| Formula | Symmetry | Case | Method | Remark | Result | lab value |
|---|---|---|---|---|---|---|
| InMn2AlGe2 | P4mm | Si substituting for Ge (next to 1 Al, 4 In and 4 Mn), 25% Si | PBE | - | unit-cell parameter a 3.978 angstrom; lattice parameter c 6.074 angstrom; mean distance between the dopant and its 9 nearest neighbours 2.677 angstrom; lattice volume change on a per-atom basis -2.151 % | - |
| ordered Ta0.5Nb0.5N | P-6 | substitutional P on the N site (next to 2 Nb and 3 Ta), 1 of 18 replaced | PBEsol | - | density of states within about 0.4 eV of the Fermi energy 0.149 states/eV per atom | - |
| ordered WSe0.5Te1.5 | Pm | ultrathin sheet, 3 layers thick | optB88-vdW | - | density of states within about 0.2 eV of the Fermi energy 0.165 states/eV per atom | - |
| Mg2ZnO3 | Immm | neutral O vacancy (site 2 of 2), +1.5% biaxial strain in the (001) plane (cubic {110}), 30-atom supercell, referenced to the pure elements | MACE-MPA-0 (machine-learned potential) | - | E_f 5.88 eV | - |
| La2CeIr9 | R3m | - | r²SCAN | - | E_mix (ref. LaIr3 and CeIr3, both R-3m) 4.415 meV/atom | - |
| RbO | Immm | - | PBEsol | - | effective mass of electrons 0.66 m0 | - |
| CaCuP | P63/mmc | neutral Ca vacancy, 24-atom cell | LDA | - | density of states within about 0.4 eV of the Fermi energy 0.232 states/eV per atom | - |
| Sc2InGaN4 | Cmmm | - | PET-OMAD-S+D3(BJ) (machine-learned potential) | - | atomic volume 10.9 Å³/atom | - |
| costibite CoSbS | Pmn21 | - | SevenNet-l3i5 (machine-learned potential) | - | atomic volume 17.2 Å³/atom | volume = 17.15 Å³/atom (diffraction) |
| WMoS4 | R3m | V substituting for Mo, 1 in 4 | PBE+D3(BJ) | - | substitutional energy 0.03 eV | - |
| ordered Sc0.75Al0.25N(11-20) slab | R-3m | 4.6-Å-thick slab | HSE06 | - | computed minimum direct band gap 0.992 eV | - |
| BaAg2TiSe4(001) slab | I222 | 12.6-Å-thick slab | LDA | - | conduction band minimum below the vacuum level 4.60 eV | - |
| LaY2LuO6 | Pm | neutral Y vacancy (4-fold site), 30-atom supercell, referenced to the pure elements | PBE | doubtful: it includes the strain energy of another functional's geometry | E_f 11.93 eV | - |
| FeMoGe2 | P2_1 | - | PET-OMat-S (machine-learned potential) | - | compression modulus 147 GPa | - |
| Ga3SeS2 | - | ultrathin sheet | PBE | - | IP 5.91 eV | - |
| Ta3Si2Ge4 | C2 | - | r²SCAN | doubtful: it includes the strain energy of another functional's geometry | enthalpy of formation -0.25 eV per atom | - |
| MnP-type PtSi(001) slab | - | 6.0-Å-thick slab | PBEsol | - | density of states within about 0.2 eV of the Fermi energy 0.531 states/eV per atom | - |
| CsCaBr3(10-10) slab | P6_3/mmc | 20.0-Å-thick slab | LDA | doubtful: it includes the strain energy of another functional's geometry | surface formation energy 0.12 J/m^2 | - |
| GeSi2N4 | I-42d | substitutional B on the Si site, 1 of 8 replaced | PBEsol | - | substitutional energy 2.50 eV | - |
| Ge2Si | P3m1 | - | HSE06 | - | computed widest DOS gap near the Fermi level E_F 1.068 eV; computed energy of the lowest unoccupied state relative to the highest occupied state 1.068 eV | - |
| Na7Al3O8 | P-1 | Ga substituting for Al (site 2 of 3), 1 in 6 | r²SCAN | - | substitutional energy 2.95 eV | - |
| In6PAs3Sb2 | P3m1 | Sn substituting for In (site 1 of 6), 1 in 18 | PBE | doubtful | substitutional energy 0.48 eV | - |
| RhPt(110) slab | P4/mmm | 7.7-Å-thick slab | PBEsol | - | surface formation energy 2.45 J/m^2 | - |
| Ge2SiN4 | I-42d | neutral N vacancy, 28-atom supercell, referenced to the pure elements | MACE-MPA-0 (machine-learned potential) | - | E_f 2.51 eV | - |